Q: What does HSEsol give for BaRu3Cu2 in P6/mmm?
A: The calculated band-gap energy is 0.0 eV.

When TaGe2 (P6222) is measured, the volume is 15.79 Å³/atom (diffraction).
Task: estimate the PBEsol result for TaGe2 in I4/mmm.
Answer: V/N 16 Å3/atom

Q: What does PBEsol give for Ge2V in P6_222?
A: The density of states within about 0.2 eV of the Fermi energy is 0.638 states/eV per atom.

Q: What does PBEsol+DMFT give for FeGa3Mn2 in P4/mmm (on the lattice of Mn2FeAl3)?
A: The max. long-lived d moment (PM state) is 2.252 Bohr magnetons and the max. d-shell μ_inst is 2.779 Bohr magnetons.

Q: What does r2SCAN give for Cu2STeTl2 in Amm2?
A: The V/N is 28 Å3/atom.

Q: What does PBEsol give for Fe4Cd3Ge in P4/mmm?
A: The elastic stiffness constant C13 is 111.5 GPa, the elastic stiffness constant C33 is 139.0 GPa, the elastic stiffness constant C44 is 81.96 GPa, the largest single-site spin moment (m_max) is 2.617 Bohr magnetons, the Poisson's ratio (Hill) is 0.316 and the aggregate compressional wave velocity VP is 4.658 km s⁻¹.

Task: estimate the r2SCAN-L result for Ag3Sn in P6_3/mmc.
Answer: density of states within about 0.2 eV of the Fermi energy 0.275 states/eV per atom

Task: estimate the PET-OMat-S (machine-learned potential) result for As2CuFeO6 in R3.
Answer: B0 57 GPa

Q: What does SG4 give for LaSc2Si4 in Immm (-1% biaxial strain in the (001) plane)?
A: The density of states within about 0.2 eV of the Fermi energy is 0.423 states/eV per atom, the E(ε) − E(0) is 2.925 meV per atom and the direction-averaged in-plane stress σip (positive for tension) is -2.433 GPa.

Task: estimate the PBEsol result for IO6ScSi in P312 (remark: without LO-TO splitting).
Answer: top zone-centre optical mode 691 cm-1

Q: What does SevenNet-0 (machine-learned potential) give for InLa2Pd6 in P-3m1?
A: The B0 is 92 GPa.

Q: What does HSE06 give for AlLu4Mg3 in P4/mmm (+2.4% biaxial strain in the (001) plane, other dimensions held)?
A: The calculated band-gap energy is 0.0 eV.

Q: What does SOGGA11 give for InPd3Sn2 in P-6m2?
A: The elastic stiffness constant C33 is 168.6 GPa, the elastic stiffness constant C44 is 34.78 GPa, the Poisson's ratio (Hill) is 0.344, the aggregate compressional wave velocity VP is 4.114 km s⁻¹, the polycrystalline transverse sound velocity is 2.004 km s⁻¹ and the Debye temperature from elastic constants is 243.0 K.

Q: What does GFN1-xTB (tight binding) give for Al2PAs in R-3m?
A: The isotropic shear modulus μ (Hill approximation) is 22.62 GPa, the polycrystalline Young's modulus (Hill) is 59.53 GPa, the elastic stiffness constant C11 is 78.39 GPa, the elastic stiffness constant C12 is 34.23 GPa, the elastic stiffness constant C13 is 34.04 GPa and the elastic stiffness constant C33 is 137.2 GPa.

Task: estimate the PBE result for Ni2Sc3Si3 in Cmcm.
Answer: largest single-site spin moment (m_max) 0.000 Bohr magnetons

Task: estimate the vdW-DF-C09 result for AlB2InP4 in P3m1.
Answer: density of states within about 0.2 eV of the Fermi energy 0.106 states/eV per atom

Task: estimate the MACE-MPA-0 (machine-learned potential) result for Ni3ScZr2 in Immm.
Answer: lowest ω_opt(Γ) (< 0 if imaginary) 80.36 cm-1

Q: What does PBEsol give for O8SiZr3 in I-42m?
A: The heat of formation is -3.3 eV per atom.

Task: estimate the PET-OMat-S (machine-learned potential) result for CuSnBi in P-43m.
Answer: aggregate compressional wave velocity VP 2.786 km s⁻¹, polycrystalline transverse sound velocity 1.035 km s⁻¹ and Debye temperature from elastic constants 119.7 K

Task: estimate the MACE-MPA-0 (machine-learned potential) result for CoGeTi in P-62m.
Answer: B0 181 GPa

Q: What does PBEsol give for AgInPdPt in Pmmm?
A: The density of states within about 0.2 eV of the Fermi energy is 0.203 states/eV per atom.

Task: estimate the PET-MAD-S 1.6 (machine-learned potential) result for Mo7Zr in P4/mmm.
Answer: B0 172 GPa

Task: estimate the r2SCAN result for Li9NTe3 in Pm-3m.
Answer: V/N 17 Å3/atom

Task: estimate the r2SCAN result for Cu3PbPd4 in I4/mmm.
Answer: calculated band-gap energy 0.0 eV